Task: estimate the HSE result for Cd2MnS3 (P63mc) (+2% biaxial strain in the (11-20) plane) (remark: not the ground state; without LO-TO splitting).
Answer: ω_max(Γ) 317 1/cm

Q: What does rev-vdW-DF2 give for hafnium tantalum carbide (Hf2TaC3) (P-3m1) (remark: without LO-TO splitting)?
A: The ω_max(Γ) is 652 1/cm.

Task: estimate the r²SCAN result for niobium mononitride (NbN) (Pm-3m) (remark: without LO-TO splitting).
Answer: ω_max(Γ) 517 1/cm

In the lab, In3P2Sb (alloy, F-43m) shows a highest zone-centre phonon of 295 cm⁻¹ (film, room-temperature Raman scattering).
Q: What does GGA-PBEsol give for In3P2Sb (I-4m2) (at 1 GPa) (remark: without LO-TO splitting)?
A: The ω_max(Γ) is 305 1/cm.

Q: What does PET-MAD-S 1.6 (machine-learned potential) give for InAsO3 (R3m) (remark: without LO-TO splitting)?
A: The ω_max(Γ) is 763 1/cm.

In experiments on MnO (rock salt, paramagnetic, Fm-3m), the highest zone-centre phonon is 267.8 cm⁻¹ (single crystal, 300 K, inelastic neutron scattering).
Task: estimate the GGA-PBEsol result for wurtzite MnO (P63mc) (remark: not the ground state; without LO-TO splitting).
Answer: ω_max(Γ) 415 1/cm

As measured, CuGaO2 (R-3m) has a highest zone-centre phonon of 729 cm⁻¹ (rhombohedral delafossite, Raman spectroscopy).
Q: What does GGA-PBEsol give for α-copper(I) gallium oxide (remark: without LO-TO splitting)?
A: The ω_max(Γ) is 705 1/cm.

Q: What does r2SCAN+D3(BJ) give for Zr2SnS2Se4 (C2) (remark: without LO-TO splitting)?
A: The ω_max(Γ) is 302 1/cm.